At the rigid-ion Morse (force field) level, MgSc2SnO6 (space group Imm2, no. 44) shows an atomic volume of 12.0 Å3/atom.
According to vdW-DF, silicon dioxide (space group P41212, no. 92) (at a pressure of 4 GPa) has an atomic volume of 12.0 Å3/atom. Measurements on SiO2 (P41212) at ambient pressure find a volume of 14.11 Å³/atom (10 K, diffraction).